Computed values

WMoRu2Co4 in Amm2 | PBEsol | formation energy -0.10 eV/atom
cubic barium nickel cadmium carbide Ba₂NiCdC₆ in Fm-3m, No. 225 | LDA | net magnetic moment 0.00 μB/atom
trigonal ordered CuGa₀.₅Al₀.₅O₂ in P-3m1, No. 164 | PBE (remark: without LO-TO splitting) | highest zone-center phonon frequency 747 cm-1
Ag2Cl3 in R-3c, on the lattice of Ag2Br3 | PBEsol | calculated band gap 0.00 eV
InCu7O4 in P2/m, -1.5% biaxial strain in the (100) plane | PBE0 | calculated band gap 1.69 eV
rhombohedral ordered MgS₀.₅Se₀.₅ in R3m, No. 160 | HSE06@PBE | calculated band gap 3.66 eV
KNbS3 in R3m | r2SCAN | hole mass (harmonic mean over directions) 0.659 m_e
cubic Mn-Co-Ga compound MnCo₂Ga in Fm-3m, No. 225, on the lattice of MnCo2Sb | revPBE | net magnetic moment 1.07 μB/atom; vs experiment: unstrained MnCo2Ga (Fm-3m): saturation moment per atom 1.02 μB
trigonal calcium zinc oxide CaZn₅O₆ in P3m1, No. 156 | r2SCAN (remark: doubtful: the cell is unstable against strain in DFT) | elastic constant C11 183.9 GPa | elastic constant C12 109.0 GPa | elastic constant C13 98.58 GPa | elastic constant C33 200.6 GPa | elastic constant C44 -10.16 GPa
tetragonal ordered Zr₀.₅Ti₀.₅N in P4/mmm, No. 123 | PBE | elastic constant C13 115.2 GPa | elastic constant C33 551.9 GPa | elastic constant C44 135.2 GPa | Poisson's ratio (Hill average) 0.236 | longitudinal speed of sound in a polycrystal 8.684 km/s | transverse speed of sound in a polycrystal 5.107 km/s
orthorhombic tantalum titanium vanadium silicide TaTi₂VSi₄ in Pmm2, No. 25, at 8 GPa | PBEsol | volume 13.6 Å³/atom
rhombohedral NaTiNI in R3m, No. 160 | PBEsol | volume 17.8 Å³/atom
cubic titanium indium nitride Ti₃InN₄ in Pm-3m, No. 221 | SevenNet-l3i5 (machine-learned potential) | shear modulus (Hill average) 116.5 GPa | Young's modulus (Hill average) 307.0 GPa | elastic constant C11 473.0 GPa | elastic constant C12 183.6 GPa | elastic constant C44 100.8 GPa | Poisson's ratio (Hill average) 0.317
alpha-molybdenum(IV) telluride, -2% biaxial strain in the (0001) plane | LDA | lowest optical phonon at the zone centre (negative if imaginary) 26.53 cm⁻¹
orthorhombic ordered Ga₀.₇₅Al₀.₂₅As in Amm2, No. 38 | PET-OMat-S+D3(BJ) (machine-learned potential) | energy relative to the Pmm2 order -0.182 meV/atom
cubic barium ruthenium tantalum oxide Ba₂RuTaO₆ in Fm-3m, No. 225, +3% uniaxial strain along [001] | PBEsol | calculated band gap 0.00 eV
tetragonal Cu₂SiO₄ in I-42m, No. 121 | PBEsol+U (remark: not the ground state) | largest spin moment on one atom 0.728 μB
ordered SnS₁.₅Se₀.₅, 2D sheet | HSEsol (remark: doubtful) | ionization energy 6.82 eV
HfTaSi2 in Immm | r2SCAN | density of states within about 0.2 eV of the Fermi level 0.373 states/eV per atom | mean Fermi velocity 6.862 10⁵ m/s
skippenite (Bi₂Se₂Te) in R-3m, No. 166 | B3LYP | calculated smallest direct gap 1.348 eV; vs experiment: Bi2Se2Te (alloy, R-3m): band gap 0.25 eV (ARPES at 10-80 K)
LiMnPO4 in R-3 | PW91 (remark: not the ground state) | formation energy -2.13 eV/atom
orthorhombic silver lithium sulfide AgLiS in Cmcm, No. 63 | AM05 | calculated band gap 1.74 eV
MnS in R-3m, on the lattice of MnSe | PET-OMat-S (machine-learned potential) | highest zone-centre vibration of the computed cell 223.2 cm⁻¹
ordered W₀.₅Mo₀.₅Se₁.₅Te₀.₅, 2D sheet | RPBE (remark: doubtful) | ionization energy 5.15 eV
YCdInO4 in R3m | LDA (remark: doubtful) | hole mass (harmonic mean over directions) 1.868 m_e
rhombohedral GeInSbTe₄ in R3m, No. 160 | rev-vdW-DF2 (remark: doubtful) | density of states within about 0.2 eV of the Fermi level 0.636 states/eV per atom
monoclinic ordered K₀.₅Li₀.₅Ta₀.₅Nb₀.₅O₃ in C2, No. 5 | PBE | density 4.830 g/cm³ | mean distance to the nearest neighbour 2.045 Å | lattice constant a 5.307 Å | lattice constant b 9.683 Å | lattice constant c 5.567 Å | β of the conventional cell 91.68 °
tetragonal ordered Mg₀.₅Cd₀.₂₅Zn₀.₂₅S in I-42m, No. 121, +2.4% biaxial strain in the (001) plane, other dimensions held | PBE (remark: without LO-TO splitting) | highest zone-center phonon frequency 306 cm-1
orthorhombic Hf₃SiO₈ in Cmmm, No. 65 | PBEsol | static dielectric constant 34.5
monoclinic Zr-Cr-W-Re compound Zr₂Cr₂WRe in C2/m, No. 12, on the lattice of Zr2V2WRe | PBE | calculated band gap 0.00 eV
orthorhombic Mn-Al-Ga compound Mn₂AlGa₂ in Cmmm, No. 65 | MACE-MPA-0 (machine-learned potential) | lowest optical phonon at the zone centre (negative if imaginary) 55.20 cm⁻¹
wurtzite gallium mononitride, +3% biaxial strain in the (11-20) plane, other dimensions held | Stillinger-Weber (force field) | energy relative to the unstrained cell 30.31 meV/atom | mean in-plane stress, positive in tension 13.43 GPa